## rutile-type IrO2, uniaxial strain ε = -1.6% along [100]
GGA-PBE results
cell volume per atom: 10.9 A^3/atom
measured: unstrained IrO2 (P42/mnm): volume = 10.68 Å³/atom (diffraction)

## AlB2-type ScB2 (P6/mmm)
GGA-PBEsol results
cell volume per atom: 9.8 A^3/atom
measured: volume = 10.08 Å³/atom (diffraction)